Crystal	Symmetry	observed	Functional	Remark	Result
tetragonal Au2PdGa	P4/mmm	-	r²SCAN	-	nearest neighbours (Au–Ga) 2.83 Å; nearest neighbours (Au–Pd) 2.83 Å
rhombohedral Y2Ru3Ga	R-3m	-	r²SCAN	-	magnetic moment 0.33 μB/atom
orthorhombic Zr2P	Cmmm	-	r²SCAN	-	mean Bader basin volume (Zr) 17.2 Å³; mean Bader basin volume (P) 22.7 Å³
monoclinic CoSc2RhTe2	Pm	-	r²SCAN	-	mean Bader basin volume (Co) 16.0 Å³; mean Bader basin volume (Sc) 11.3 Å³; mean Bader basin volume (Rh) 21.3 Å³; mean Bader basin volume (Te) 28.4 Å³
alpha-Tb2S3	-	-	HSE06	4f levels left out	calculated least direct gap 1.51 eV
monoclinic La2CoGeN	P2_1/m	-	r²SCAN	-	field gradient Vzz (Co) -3.04 ×10²¹ V/m²; field gradient's asymmetry (Co) 0.46; quadrupole coupling size (Co) 30.9 MHz; highest NQR line (Co) 6.47 MHz; field gradient Vzz (Ge) -1.03 ×10²¹ V/m²; field gradient's asymmetry (Ge) 0.57
AcCoGeH	P4/nmm	-	r²SCAN	-	mean Bader basin volume (Ac) 24.8 Å³; mean Bader basin volume (Co) 14.4 Å³; mean Bader basin volume (Ge) 22.7 Å³; mean Bader basin volume (H) 10.4 Å³
K4ZrTe4	P42/nmc	-	r2SCAN+rVV10	-	energy above hull 0.0 meV/atom; cohesive energy 3.41 eV/atom; density 3.38 g/cm³; formation energy with spin-orbit coupling -1.212 eV/atom
ScMn4Al8	I4/mmm	-	r²SCAN	-	electrons per atom (filled shells, Sc 3d) 1.9; band centre from the Fermi level (filled shells, Sc 3d) -1.92 eV; electrons per atom (filled shells, Mn 3d) 5.9; band centre from the Fermi level (filled shells, Mn 3d) -2.35 eV; electrons per atom (filled shells, Al 3p) 2.3; band centre from the Fermi level (filled shells, Al 3p) -3.70 eV
monoclinic K2NdTbSe4	P2/m	-	r2SCAN+rVV10 shifted to the HSE06 gap	-	refractive index at 589 nm (perpendicular to the ab plane) 2.32; refractive index at 589 nm (along b) 2.51; refractive index at 589 nm (along a) 2.52
monoclinic Mg2Ag5	C2/c	-	r²SCAN	-	reflectance (450 nm) 79 %; reflectance (550 nm) 88 %; reflectance (633 nm) 91 %; reflectance (650 nm) 91 %
ScRhGa5	P4/mmm	-	r²SCAN	-	permittivity at 633 nm (ε1) 1.2; permittivity at 633 nm (ε2) 24
tetragonal SrSbS2F	P4/nmm	-	r2SCAN+rVV10	-	electron effective mass 0.13 m_e
ScRhSn4	I4/mcm	-	r²SCAN	-	electrons per atom (filled shells, Sn 5p) 2.6; band centre from the Fermi level (filled shells, Sn 5p) -3.03 eV
tetragonal Mg4VRh5	P4/mmm	-	r²SCAN	-	interband ε2 (0.5 eV) 90; interband ε2 (0.75 eV) 55; interband ε2 (1 eV) 35; interband ε2 (1.25 eV) 33; interband ε2 (1.5 eV) 21; interband ε2 (2 eV) 18
trigonal BaV2F6	P-31m	-	r2SCAN+U	-	mean spins with what they induce (V) 3 μB
C20H32CoN10O8	P-1	-	r2SCAN+rVV10	-	volume 9.0 Å³/atom
Na6PoO5	I4mm	-	r²SCAN	-	distance to the next valence band 1.40 eV
monoclinic SrGeO3	P2_1/c	SrGeO3 (Pm-3m): bulk modulus 203 GPa (powder, synchrotron X-ray diffraction at 22-55 GPa)	r²SCAN	-	bulk modulus 66 GPa
orthorhombic AuAsTe	Pca2_1	-	r2SCAN+rVV10	-	elastic constant (C11) 30.0 GPa; elastic constant (C12) 20.8 GPa; elastic constant (C13) 30.6 GPa; elastic constant (C22) 149 GPa; elastic constant (C23) 24.6 GPa; elastic constant (C33) 121 GPa
orthorhombic TaFe4B2	Cmmm	-	r²SCAN	-	magnetic moment 1.34 μB/atom
monoclinic CaMo2O2(PO4)2	C2/c	-	r2SCAN+U	-	distance to the next valence band of its spin 0.07 eV
tetragonal MgFeRh4Al2	P4/mmm	-	r²SCAN	-	mean interband ε2 from 800 to 2500 nm 25
tetragonal La2Ir3CuSi4	P-4m2	-	r²SCAN	-	electrons per atom (filled shells, Cu 3d) 9.7; band centre from the Fermi level (filled shells, Cu 3d) -3.54 eV; electrons per atom (filled shells, Si 3p) 2.8; band centre from the Fermi level (filled shells, Si 3p) -3.73 eV
monoclinic Ba2Cu(PO4)2	C2/m	-	r²SCAN	-	mean Bader basin volume (Ba) 24.7 Å³; mean Bader basin volume (Cu) 13.6 Å³; mean Bader basin volume (P) 2.9 Å³; mean Bader basin volume (O) 16.2 Å³
rhombohedral Li3Tl3VCl8	R-3m	-	r2SCAN+U+rVV10 shifted to the HSE06 gap	-	refractive index at long wavelengths 1.95; electronic permittivity 3.78; refractive index at 589 nm 2.01; birefringence at long wavelengths 0.083; birefringence at 589 nm 0.076; onset of direct absorption at 1 per μm 4.16 eV
tetragonal ordered Mg0.5Hg0.5Te	I-42d	-	r2SCAN+rVV10	-	electron effective mass 0.14 m_e
monoclinic ScHf4Al	C2/m	-	r²SCAN	-	quadrupole coupling size (Al) 1.75 MHz; highest NQR line (Al) 0.522 MHz
rhombohedral BaRhCuZn	R3m	-	r²SCAN	-	mean Bader basin volume (Ba) 29.6 Å³; mean Bader basin volume (Rh) 24.5 Å³; mean Bader basin volume (Cu) 17.9 Å³; mean Bader basin volume (Zn) 18.2 Å³
monoclinic CsAgHBr3	C2/m	-	r2SCAN+rVV10	-	distance to the next valence band 0.00 eV
orthorhombic Hf2TiNiCu2Al3	Amm2	-	r²SCAN	-	plasma frequency 2.53 eV; rms Fermi velocity 3.02 ×10⁵ m/s; resistivity times mean free path 25.0 ×10⁻¹⁶ Ω m²; lowest plasma frequency 1.64 eV; highest plasma frequency 3.69 eV; resistivity times mean free path along best axis 12.6 ×10⁻¹⁶ Ω m²
cubic Rh7Ga	Fm-3m	-	r²SCAN	-	colour CIELAB (L*) 91; colour CIELAB (a*) 0.00; colour CIELAB (b*) 6; colour CIELAB (C*) 6